crystal  space group  system  functional  remark  result  experimental value
mercury indium bismuth telluride (HgIn4Bi4Te)  No. 160  -  DFT-r2SCAN  -  volume 38.1 Å³ per atom  -
1T-NbS2  -  -  r²SCAN+D3(BJ)  -  bulk modulus 48 GPa  NbS2 (3-layer polytype, R3m): bulk modulus 57 GPa (powder X-ray diffraction in a diamond anvil cell to 14 GPa)
intermetallic PtPd5  No. 12  -  DFT-r2SCAN  -  density of states within about 0.2 eV of the Fermi level 2.001 states/eV per atom  -
Cs3Au2I  C2/m  C2/m order  DFT-r2SCAN  -  formation energy -0.83 eV per atom  -
CH3F  No. 14  at 2 GPa  evGW0@r²SCAN  doubtful: the cells may differ in a second way, such as a distortion that only some of them made, so their differences needn't come from the stated change  calculated band gap 11.82 eV  -
orthorhombic FeSi2  -  -3% biaxial strain in the (100) plane  DFT-HSE06  -  calculated smallest direct gap 1.714 eV; energy relative to the unstrained cell 37.16 meV/atom; mean in-plane stress, positive in tension -17.33 GPa  unstrained FeSi2 (β, Cmce): smallest direct gap 0.85 eV
CS2  No. 136  -  r²SCAN+D3(BJ)  doubtful  hole mass (harmonic mean over directions) 0.982 m_e  -
CoNiAl2  Fm-3m  -  DFT-r2SCAN  -  density of states within about 0.2 eV of the Fermi level 0.217 states/eV per atom; spin polarisation near the Fermi level 38.53 %; largest spin moment on one atom 1.103 μB  -